Simulation summary

When TiSeS (P-4m2) is calculated with DFT (PBEsol), the density of states within about 0.4 eV of the Fermi level is 0.299 states/eV per atom.
When Cr₃AgSe₈ (C2/m, #12) (spins ferromagnetic) is calculated with HSEsol, the computed band gap is 0.0 eV.
When Na₄TeO₅ (I4, #79) (+0.5% biaxial strain in the (110) plane) is calculated with HSE06 hybrid DFT, the volume is 13 Å³/atom. Measurements on unstrained Na4TeO5 (P-1) find a volume of 11.88 Å³/atom (diffraction).
We ran r2SCAN meta-GGA on Nb₈Ni₃Au (C2/m, #12) and found that its bulk modulus is 190 GPa.
We ran HSE06 hybrid DFT on LiPtSn (F-43m) (remark: without LO-TO splitting) and found that its top optical phonon is 329 cm-1.
When Mg₅NiIn (P4/mmm, #123) is calculated with r2SCAN meta-GGA, the density of states within about 0.2 eV of the Fermi level is 0.376 states/eV per atom.
We ran HSE06 hybrid DFT on Ti₂Cr (I4/mmm, #139) (-3% biaxial strain in the (001) plane) and found that its density of states within about 0.2 eV of the Fermi level is 0.919 states/eV per atom and its mean Fermi velocity is 5.072 10⁵ m/s.
We ran r2SCAN meta-GGA on Sc4BiS3 (Pmmm) and found that its energy of formation is -1.7 eV/atom.
When MnLi3Zn4 (P4/mmm) is calculated with DFT (PBEsol), the density is 5.054 g/cm³, the mean distance to the nearest neighbour is 2.658 Å, the lattice constant a is 2.707 Å, the lattice constant c is 15.13 Å and the mean distance from the Li site to its 12 nearest neighbours is 2.722 Å.
When ZnV₂O₄ (I4₁/amd, #141) (+1% biaxial strain in the (100) plane) is calculated with BEEF-vdW, the net moment is 0.0 μB/atom.
We ran r2SCAN-L on Ti₃ZrBi₂P₂ (P3m1, #156) (P3m1 order with 27% unlike pairs) and found that its density of states within about 0.4 eV of the Fermi level is 0.523 states/eV per atom.
When Fe3Al (Fm-3m) is calculated with DFT-LDA, the density of states within about 0.2 eV of the Fermi level is 1.272 states/eV per atom, the mean Fermi velocity is 1.542 10⁵ m/s, the spin polarisation near the Fermi level is 48.21 % and the largest spin moment on one atom is 2.148 μB. Experiment gives it an ordered moment of 2.14 μB (D03, for Fe, the other Fe site, not Fe1).
When Hf6PtAl2 (P-62m) (-0.8% uniaxial strain along [1-100]) is calculated with WC, the density of states within about 0.2 eV of the Fermi level is 0.879 states/eV per atom.
When In5AuAlN7 (R3m) is calculated with PET-OMAD-S (machine-learned potential), the lowest optical phonon at the zone centre (negative if imaginary) is -261.4 cm⁻¹.
When Sr₂NiPdSe₄ (C2/m, #12) is calculated with r2SCAN meta-GGA, the energy of formation is -1.2 eV/atom.
We ran DFT (PBEsol) on SrCd2Bi2 (P-3m1) (remark: without LO-TO splitting) and found that its top optical phonon is 118 cm-1.